First-principles data

When the (100) surface plane of TiPtSi₂ in Pmn2₁ (film thickness 8.1 Å) is calculated with DFT-PBEsol, the average DOS within approximately ±0.2 eV of the Fermi level is 0.498 states/eV per atom.

We ran DFT-PBE on GaIn3N4 in Cm and found that its mean atomic volume is 15.0 Å³ per atom.

We ran PBE+D3(BJ) on a nanosheet of SnSeS in P1 (2L) and found that its mean distance to the closest neighbouring atom is 2.625 Å, its thickness between the outermost atoms is 9.193 Å and its avg. interlayer spacing is 5.949 Å.

When a neutral vacancy on the Se sublattice in a sheet of ordered In₀.₅Ga₀.₅Se₀.₅Te₀.₅ (36-atom cell, chemical potentials of the pure elements) is calculated with PET-OMAD-S (machine-learned potential), the ΔE_f is 2.99 eV.

When a B substitutional on N in Hf₂Nb₂C₂PN in I4/mmm (sublattice concentration 1/4) is calculated with DFT-PBEsol, the average DOS within approximately ±0.4 eV of the Fermi level is 0.365 states/eV per atom.

When tetragonal iron hemiboride in I4/mcm is calculated with DFT (LDA), the average DOS within approximately ±0.2 eV of the Fermi level is 0.997 states/eV per atom, the spin polarization near the Fermi level is 3.97 % and the maximum spin magnetic moment on a single atom is 1.431 μ_B. When Fe2B (I4/mcm) is measured, the ordered moment is 1.9 μB (tetragonal CuAl2-type, for Fe).

When a nanosheet of Sb₂Se₂Te in R3m (3L) is calculated with r²SCAN+D3(BJ), the cleavage energy E_cl is 0.38 J m⁻².

We ran DFT-PBE on N substituting for O (next to 1 Ge) in Hf2GeSiO8 in I-4 (12.5% N) and found that its calculated largest spacing between adjacent energy levels near the Fermi level is 2.725 eV.

When the (100) surface plane of In₂GaAs₃ in I-4m2 (film thickness 6.3 Å) is calculated with DFT-PBEsol, the calculated E_g (direct) is 0.748 eV.

When Mg2YB6 in P2/m is calculated with optB88-vdW, the average DOS within approximately ±0.4 eV of the Fermi level is 0.192 states/eV per atom.

When the (100) surface plane of SrSnN₂ in P4/nmm (film thickness 4.0 Å) is calculated with SevenNet-0+D3(BJ) (machine-learned potential), the surface energy is 0.94 J m⁻².

We ran DFT-PBEsol on the (11-20) surface plane of InAlCTe in R3m (film thickness 7.7 Å) and found that its E_vac − E_CBM is 3.95 eV.